DFT results

Formula; Space group; System; Functional; Volume per atom [Å³ per atom]; observed
HfWN2; #164; -; DFT (PBEsol); 10.7; -
TiO2-B; -; under uniaxial strain of +2.4% in the [001] direction; CHGNet 0.3.0 (machine-learned potential); 12.3; unstrained TiO2 (P42/mnm): volume 10.39 Å³/atom (diffraction)
marcasite-type OsP2; -; under uniaxial strain of +2% in the [100] direction; DFT (r2SCAN); 14.9; unstrained OsP2 (Pnnm): volume 14.45 Å³/atom (120 K, diffraction)
CdHgS2; #115; (001) plane strained biaxially by -1.5%; Stillinger-Weber (force field); 24.6; -